DFT results

Within PBEsol, Sn2Si3 in Imm2 is found to have a density of states within about 0.2 eV of the Fermi level of 0.077 states/eV per atom. In experiments on unstrained SiC (6H, P63mc), the electron mass is 0.69 m_e. Within LDA, 2H-SiC ([1-100]–[0001] shear strain: +2.25%) is found to have an electron effective mass of 0.36 m_e. Ga3Ge in C2/m was studied in PBEsol, where its mean distance from the Ga site to its 6 nearest neighbours equals 2.754 Å. Ni3SO6 in R3 was studied in SevenNet-0 (machine-learned potential) (remark: not the ground state), where its lowest optical phonon at the zone centre (negative if imaginary) equals 151.5 cm⁻¹. Within HSE06+D3(BJ)-ATM, In3GaN4 in R3m is found to have a calculated smallest direct gap of 0.815 eV. Within SevenNet-l3i5 (machine-learned potential), Fe6Co5Pd in Pmmm is found to have a lowest optical phonon at the zone centre (negative if imaginary) of 36.72 cm⁻¹. In7Ga in Cmmm was studied in PBE, where its density of states within about 0.2 eV of the Fermi level equals 0.457 states/eV per atom. Within MACE-MPA-0 (machine-learned potential), RuNbN2 in P3m1 is found to have a volume of 12.4 Å³/atom. GeCSi4N8 in R3m was studied in LDA, where its volume equals 8.3 Å³/atom. Ca4As2S in P3m1 was studied in PBE (remark: doubtful), where its density of states within about 0.2 eV of the Fermi level equals 0.520 states/eV per atom. Within PET-OMat-S (machine-learned potential), PbAs2Sb2O9 in I4/mmm (P = 5 GPa) is found to have a volume of 14.8 Å³/atom. Within r2SCAN, FeSO4 in Pnma is found to have a magnetic moment of 0.00 μB/atom. FeCoB2 in Pmn21 (+3% biaxial strain in the (001) plane) was studied in PBEsol, where its volume equals 8.0 Å³/atom. Pb2SeTe in R-3m was studied in PET-OMat-S (machine-learned potential), where its formation energy equals -0.49 eV/atom. Within MACE-MPA-0 (machine-learned potential), Li2NaPb in Fm-3m is found to have a longitudinal speed of sound in a polycrystal of 3.463 km/s, a transverse speed of sound in a polycrystal of 2.072 km/s and an elastic Debye temperature of 243.3 K. In2TeS in Fmmm was studied in SCAN (remark: doubtful: it includes the strain energy of another functional's geometry), where its formation energy equals -0.40 eV/atom. Within r2SCAN, AuScAg2 in Fm-3m is found to have a density of states within about 0.2 eV of the Fermi level of 0.618 states/eV per atom and a mean Fermi velocity of 5.708 10⁵ m/s. Na2GeO3 in Cmc21 (-1.5% (001) biaxial strain) was studied in WC, where its electron effective mass equals 0.43 m_e. LaY4N5 in R-3m was studied in PBE (remark: doubtful: the gap is so narrow that the bands may be inverted), where its hole mass (harmonic mean over directions) equals 0.421 m_e. La2LuYO6 in Pm was studied in r2SCAN, where its calculated band gap equals 4.38 eV. Within r2SCAN+SOC, SnNbGe2 in P-4m2 is found to have a calculated band gap of 0.00 eV. GeF2 in P42/mnm was studied in PBE (remark: doubtful: it includes the strain energy of another functional's geometry), where its energy relative to the Pnma structure equals 94.63 meV/atom. ScGaN2 in P4/mmm was studied in r2SCAN, where its formation energy equals -1.09 eV/atom. Within PBE+U, Sr2ScVO6 in P21/c is found to have a magnetic moment of 0.00 μB/atom. Sr2TlAsI2 in P-6m2 (+2.25% (0001) biaxial strain) was studied in PBE, where its strain normal to the (0001) plane equals -1.240 %. Within LDA, Ti2CoAl in P4/mmm (remark: doubtful: it includes the strain energy of another functional's geometry) is found to have a formation energy of -0.37 eV/atom. Hf2Ta3V2C7 in R3m was studied in SCAN, where its density of states within about 0.4 eV of the Fermi level equals 0.327 states/eV per atom. As measured, YIr2Si2 (I4/mmm) has a = 4.048 Å (ThCr2Si2-type (low-temperature polymorph), 300 K, powder XRD). Within LDA, ThCr2Si2-type YIr2Si2 is found to have a lattice constant a of 4.013 Å, a lattice constant c of 9.839 Å, a density of 11.10 g/cm³, a mean distance to the nearest neighbour of 2.515 Å, a shortest distance from Si to its first shell of neighbours of 2.374 Å and a longest distance from Si to its first shell of neighbours of 2.384 Å. TiAl in Cmmm was studied in rev-vdW-DF2, where its lowest optical phonon at the zone centre (negative if imaginary) equals 255.4 cm⁻¹. Within PBEsol, LiLaMo2O8 in I-4 (P = 2 GPa) is found to have a volume of 12.7 Å³/atom. AlBN2 in C2/m (P = 3 GPa) was studied in LDA, where its calculated smallest direct gap equals 2.856 eV. CoZnO2 in P3m1 (ferromagnetically ordered) was studied in PBEsol, where its volume equals 11.5 Å³/atom.